Computed values

According to r²SCAN, TiMn2Ga5 (No. 139) has a ρ of 7.19 g/cm³, an energy above the lowest-energy combination of other phases of 10 meV atom⁻¹, an atomization energy per atom of 3.47 eV per atom and a total density of states (TDOS) at EF of 0.32 per eV per atom.

According to r2SCAN+U, scaled to measurement, MgGa2SiN4 (Pmn21) has a photoluminescence (PL) emission energy of divalent manganese from r2SCAN with a Hubbard U correction of 2.20 eV.

According to r²SCAN, K2ThTe3 (No. 12) has an atomic volume of 39.5 Å³/atom.

According to GGA-PBEsol, NbSiSb (No. 129) has an E_form of -0.52 eV per atom.

According to r²SCAN, Ti5Si3B (P63/mcm) has a ρ of 4.43 g/cm³, an energy above the lowest-energy combination of other phases of 33 meV atom⁻¹, an atomization energy per atom of 5.67 eV per atom and a total density of states (TDOS) at EF of 0.70 per eV per atom.

At the r2SCAN+U level, a neutral O vacancy in triclinic CuWO4 (P-1) (O-rich) shows a ΔEf of 3.68 eV.

According to r2SCAN+rVV10, WAl15Sb12As4 (No. 160) has a magnetic moment of 0.00 μ_B/atom.

According to PBE0, CaLaAgF6 (No. 143) has a magnetic moment of 0.00 μ_B/atom.

According to r²SCAN, the Sc3NiGe2(010) surface (No. 62) (remark: on (010), with the saddle 1.24 eV below the gas) has a ΔE‡_diss from H2O(g) (r²SCAN) of 0.00 eV.

According to a search for surface states (r2SCAN), ordered Sc0.5Ga0.5N (No. 33) (face: (0 1 0)) (remark: may differ on a face or cut of like energy) has a computed surface bandgap Eg of 2.99 eV.

According to r2SCANh, AgCu15Ga16Te16S16 (No. 1) has a computed bandgap of 1.59 eV.

According to HSE, NaGdS2 (No. 166) has a computed minimum vertical gap between the valence and conduction bands of 3.20 eV. Experiment gives NaGdS2 (R-3m) a band gap of 3.76 eV (doped, band edge in photoluminescence excitation).

According to LAK, Nb2Be3Si (No. 69) has an atomic volume of 12.4 Å³/atom.

According to r²SCAN, V3Zn (No. 65) has a compression modulus of 123 GPa.

According to the RPA on formation and cohesion (on r2SCAN's orbitals), epsilon1-Cu3Ge (No. 59) has a formation energy from exact exchange plus RPA correlation (EXX+RPA) of -0.02 eV per atom and an E_coh (RPA) of 3.43 eV per atom.

At the HSE level, Lu2MoO6 (No. 15) shows an atomic volume of 12.3 Å³/atom.

According to r²SCAN, Ag8RhV7F48 (No. 148) has a ρ of 4.18 g/cm³, an energy above the lowest-energy combination of other phases of 1 meV atom⁻¹ and an atomization energy per atom of 4.05 eV per atom.

According to r²SCAN, the CuHg2InSe4(101) surface (No. 121) has a surface formation energy of 0.28 J/m².

At the r2SCAN+rVV10 level, TaNb3In2C2 (P3m1) shows an E_form of -0.53 eV per atom.

At the r²SCAN level, 413 MAX phase AlTi4N3 shows an atomic volume of 11.2 Å³/atom. In the lab, AlTi4N3 (P63/mmc) shows a volume of 11.33 Å³/atom (diffraction).

At the r2SCAN+rVV10 level, the HfTaSe(001) surface (No. 129) shows a vacuum work function of 4.05 eV.

At the r2SCAN+rVV10 level, Na3Zn2O4 (No. 58) shows a particle elongation (Gibbs–Wulff construction) of 1.035, a flatness of the equilibrium crystal habit of 1.07, a largest {hkl} Wulff area fraction of 36 %, a mean surface energy of the equilibrium morphology of 0.81 J/m², a 5 nm particle formation energy of -1.386 eV per atom and a sphericity Ψ of the equilibrium particle shape of 0.93.

According to r²SCAN, the VFe2Be(110) surface (No. 225) has a vacuum work function of 4.76 eV.

At the r²SCAN level, ZrNb4 (No. 12) shows a G of 15 GPa and an elastic modulus of 44 GPa.